First-principles data

r²SCAN0 gives Sc₁₆ZnMg₇O₃₂ (P4̄3m) a magnetic moment per atom of 0.00 μ_B/atom.
r²SCAN+rVV10 predicts that cubic BaF2 (Fm-3m) has a magnetic moment per atom of 0.00 μ_B/atom.
DFT-r2SCAN gives VTl₃Se₄ (I4̄3m) a magnetic moment per atom of 0.00 μ_B/atom.
r²SCAN+rVV10 predicts that SnTb₂Se₄ (P2/m) (remark: 4f moments left out) has a magnetic moment per atom of 0.00 μ_B/atom.
r²SCAN+rVV10 predicts that Sn₅La (Immm) has a magnetic moment per atom of 0.00 μ_B/atom.
DFT-r2SCAN predicts that Nb₆Zr₆C₁₁ (C2/m) has a magnetic moment per atom of 0.00 μ_B/atom.
DFT-r2SCAN gives ThCeN₂ (R3̄m) (remark: the magnetic order is undecided) a magnetic moment per atom of 0.00 μ_B/atom.
r²SCAN+rVV10 predicts that CeSr₂O₄ (Pbam) has a magnetic moment per atom of 0.00 μ_B/atom.
r²SCANh gives Al₂₄In₇LuP₃₂ (P4̄3m) a magnetic moment per atom of 0.00 μ_B/atom.
DFT-HSE06 predicts that Y3ONS2 (C2/m) has a magnetic moment per atom of 0.00 μ_B/atom.
r²SCAN+rVV10 gives Tl2ZnCl8 (C2/m) a magnetic moment per atom of 0.00 μ_B/atom.
r²SCAN+U predicts that mawbyite (PbFe₂As₂O₁₀H₂) has a magnetic moment per atom of 0.00 μ_B/atom.
HSE06+D3 gives In₂GeSe (I4̄2d) a magnetic moment per atom of 0.00 μ_B/atom.
r²SCAN+rVV10 gives SnZnAg₂Te₄ (I4̄) a magnetic moment per atom of 0.00 μ_B/atom.
DFT-r2SCAN gives Au₂BaKSb₂ (P3̄m1) a magnetic moment per atom of 0.00 μ_B/atom.
r²SCAN+rVV10 predicts that CuCa₂O₂Cl₂ (I4/mmm) has a magnetic moment per atom of 0.00 μ_B/atom.
DFT-r2SCAN gives Fe₂YB₂ (I4/mmm) (remark: the magnetic order is undecided) a magnetic moment per atom of 0.59 μ_B/atom.
DFT-r2SCAN predicts that Fe₅Si (P3̄m1) has a magnetic moment per atom of 2.08 μ_B/atom.
DFT-r2SCAN gives MnZrP (Pnma) (remark: the magnetic order is undecided) a magnetic moment per atom of 0.70 μ_B/atom. In experiments on it, the saturation moment per atom is 0.6 μB (orthorhombic TiNiSi-type, 2 K, magnetometry).
DFT-r2SCAN predicts that BeZnSi₂N₄ (I4̄) has a magnetic moment per atom of 0.00 μ_B/atom.
DFT-r2SCAN gives Hf6C2N3 (P-31m) a magnetic moment per atom of 0.00 μ_B/atom.
r²SCAN+rVV10 predicts that In₁₅RuSb₈P₈ (C2) has a magnetic moment per atom of 0.00 μ_B/atom.
DFT-HSE06 gives Al₁₂Sr₈PoO₂₄Se (P4̄3m) a magnetic moment per atom of 0.00 μ_B/atom.
DFT-r2SCAN gives InAsTe3 (C2/m) a magnetic moment per atom of 0.00 μ_B/atom.